{"compound": "Sr2MgS3", "space_group": "P-3m1", "system": "(10-10) face, 14.0 Å film", "method": "LDA", "remark": "doubtful: it includes the strain energy of another functional's geometry", "surface formation energy [J m⁻²]": 1.09}
{"compound": "ordered PbS0.2Se0.4Te0.4", "space_group": "C2/m", "method": "PBEsol", "remark": "doubtful: it relaxed to a cell whose proportions differ from the given one's by over 8%", "lowest Γ-point phonon frequency excluding acoustic modes (imaginary reported as negative) [1/cm]": 29.17}
{"compound": "Ag2PdSn", "space_group": "P-6m2", "system": "substitutional Li impurity at the Pd site (Li_Pd), 1 in 9", "method": "r2SCAN", "remark": "doubtful", "density of electronic states g(E) within roughly 0.4 eV on either side of the Fermi level [states/eV per atom]": 0.425}
{"compound": "Pd5O8", "space_group": "F-43m", "method": "r2SCAN", "CBM effective mass [m0]": 0.95}
{"compound": "Ba3Pb2Nb4O15", "space_group": "P3m1", "method": "MACE-MPA-0 (machine-learned potential)", "formation enthalpy [eV/atom]": -2.67}
{"compound": "InAlAsSb", "space_group": "P3m1", "method": "r2SCAN", "computed energy band gap [eV]": 0.33}
{"compound": "Ag4Cu", "system": "(0001)-oriented slab, about 11 Å thick ({111} on the underlying cubic axes), with Pd for the outermost Ag", "method": "PBEsol", "density of electronic states g(E) within roughly 0.2 eV on either side of the Fermi level [states/eV per atom]": 0.493}
{"compound": "BaTeO4", "space_group": "P21/c", "method": "HSE06", "average volume per atom [Å^3/atom]": 17.1, "experiment": "volume 16.71 Å³/atom (295 K, diffraction)"}